Li8HgCd3Cl16 (Pmmm); r2SCAN+rVV10; magnetic moment per atom: 0.00 μB per atom
cubic Ca3PCl3, H at an interstitial site; the study of a defect in DD-RSH-CAM (on r2SCAN+rVV10's structures); EC − ED of interstitial hydrogen (DD-RSH-CAM): 1.54 eV; DD-RSH-CAM acceptor ionisation energy of the defect, measured from the valence band edge: 2.18 eV; deepest defect level from the nearest band edge (DD-RSH-CAM): 1.54 eV
GaAs with 10^20.64 zinc dopant atoms per cubic centimetre, synthesized at 1000 °C with the anion share set to 0.7; HSE (33% exact exchange) defect energies in mass action; log₁₀ of the hole density in cm⁻³: 20.50; log10 of the compensating charge density in e/cm³: 19.73; log₁₀ solid solubility (cm⁻³): 20.35; supersaturation of the dopant: 0.123 eV
Y3Ni (Cmcm), no spin; r2SCAN; mass density: 5.00 g/cc; atomization energy per atom: 4.42 eV per atom; DOS at the Fermi level: 1.301 per eV per atom
Cu: the Cu(111) surface with 2 C and 3 O added, structure 8f0069; r2SCAN; net change in energy since the start: -0.68 eV
hexagonal Sc2Ni2Cl (scandium nickel chloride) (P63/mmc, No. 194); r2SCAN; mean atomic volume: 18.3 Å³/atom
NdIr2P2 (P4/nmm), (100) surface; learned potential, on a structure that it relaxed and DFT didn't; ΔE_ads of H* (MLFF energy, MLFF-optimised geometry): -0.70 eV; adsorption energy E_ads of CH3 (structure optimized and energy computed with a machine-learning interatomic potential): 0.04 eV; ΔE_ads(H) − ΔE_ads(CH3) (MLIP energies, MLIP-relaxed geometry): -0.75 eV
tetragonal ZrSiTe (zirconium silicon telluride) (P4/nmm, No. 129); PBE; mean atomic volume: 23.3 Å³/atom [expt.: volume = 21.58 Å³/atom (diffraction)]
Si: silicon with 2 B added and 4 Si removed, in charge state −1, structure 203e9a; r2SCAN; net change in energy since the start: -4.10 eV
tetragonal Mo2CaSi2C (P4/mmm, No. 123); PBE; heat of formation: -0.30 eV per atom
BAs with 10^19.7 beryllium dopant atoms per cubic centimetre, synthesized at 725 °C with the anion share set to 0.6; our DFT code (r2SCAN); log₁₀ of the hole density in cm⁻³: 19.70; acceptor ionization energy EA: 0.0464 eV; supersaturation of the dopant: 0.257 eV
orthorhombic Sr2Cu2O5 (strontium copper oxide) (Pmmm, No. 47); r2SCAN; mass density: 5.71 g/cc; atomization energy per atom: 4.58 eV per atom; DOS at the Fermi level: 0.418 per eV per atom
tetragonal Sc2Rh3Si5 (scandium rhodium silicide) (P4/mnc, No. 128), H at an interstitial site; r2SCAN; interstitial hydrogen binding energy: -0.30 eV; relaxation volume of one H interstitial: 3.2 Å³; change in the cell's net magnetic moment due to a single hydrogen interstitial: 0.00 Bohr magnetons
rhombohedral Au3P2 (gold phosphide) (R-3m, No. 166), compare: mixture; LDA against the same mixture; ΔE_LDA vs. competing-phase mixture: -29 meV per atom
rhombohedral ScGa6AlO12 (scandium gallium aluminum oxide) (R3, No. 146); r2SCAN; donor level depth EC − ED (hydrogenic model): 24.41 meV; aB* of a hydrogen-like donor: 20.0 Å; static relative permittivity εr screening a point charge: 14.7
monoclinic Na2PbHg3Cl12 (sodium lead mercury chloride) (C2/m, No. 12); HSE06+D3; E_hull (compound itself excluded from the hull): 37 meV per atom
monoclinic KSrBi2O6 (potassium strontium bismuth oxide) (P21/m, No. 11), neutral O vacancy; r2SCAN; net magnetic moment of the vacancy supercell relative to the pristine supercell: 0.00 Bohr magnetons
tetragonal TiV2C (titanium vanadium carbide) (P4/nmm, No. 129); r2SCAN+rVV10; mass density: 5.60 g/cc; atomization energy per atom: 6.11 eV per atom; DOS at the Fermi level: 0.91 per eV per atom
cubic TlAcTe2 (thallium actinium telluride) (Fm-3m, No. 225), (331) surface plane; r2SCAN+rVV10; E_surf: 0.50 J/m2
tetragonal In2Ba3O5I2 (I4/mmm, No. 139), (001) surface plane; HSE06, with the vacuum from r2SCAN+rVV10; HSE06-calculated ionization energy (IE): 7.14 eV; hybrid-functional (HSE06) electron affinity at the most stable facet: 4.52 eV
monoclinic Na2Ge4O9 (C2, No. 5); r2SCAN; mean atomic volume: 11.8 Å³/atom [expt.: Na2Ge4O9 (P-3c1): volume = 11.96 Å³/atom (295 K, diffraction)]
trigonal Sr2TeCl2 (P-3m1, No. 164); HSE06; calculated Eg^dir: 4.19 eV
HfCoGa5 (P4/mmm); PBE; mass density: 8.57 g/cc; E_hull (compound itself excluded from the hull): -2 meV per atom; atomization energy per atom: 3.85 eV per atom; DOS at the Fermi level: 0.36 per eV per atom
hexagonal PbO (lead(II) oxide) (P63mc, No. 186); r2SCAN+rVV10; mass density: 8.78 g/cc; E_hull (compound itself excluded from the hull): 280 meV per atom; atomization energy per atom: 3.97 eV per atom [expt.: PbO (phase not stated): cohesive energy = 662 kJ/mol, or 3.43 eV per atom (heats of formation); PbO (tetragonal, P4/nmm): density = 9.355 g/cm³]
triclinic BiICl2 (P-1, No. 2), (001) surface plane, against: InP; HSE06, with the vacuum from r2SCAN+rVV10; HSE06-calculated ionization energy (IE): 7.43 eV; depth of the HSE06 conduction band minimum below the vacuum level: 4.01 eV
ATS-BPO4 (400 K, 8 bar), 10% CF4 in N2, evacuated to 0.02 bar; VASP (rev-vdW-DF2); uptake difference q_ads − q_des: 0.403 mmol/g
tetragonal Y2MgNi2 intermetallic (P4/mbm, No. 127), (100) surface plane, spin-paired calculation; r2SCAN; E_surf: 1.31 J/m2
hexagonal perovskite Ta4Ba5O15; r2SCAN; mass density: 7.94 g/cc; E_hull (compound itself excluded from the hull): -41 meV per atom; atomization energy per atom: 6.84 eV per atom
cubic ordered Sr0.125Ca0.875O (Fm-3m, No. 225); evGW0; calculated band-gap energy: 6.65 eV
Ca-doped Ir Σ5(310) grain boundary; PBE; grain boundary energy: -0.180 J/m2; grain-boundary segregation energy E_seg: -2.64 eV per solute; embrittlement energy: 1.10 eV per solute; energy of segregation of the least tightly bound solute: -2.64 eV
tetragonal Sc2Ba3O5Se (P4/mmm, No. 123); r2SCAN; magnetic moment per atom: 0.00 μB per atom
Ce(NH2)N (P21), no spin; r2SCAN+rVV10; mass density: 5.57 g/cc; atomization energy per atom: 4.64 eV per atom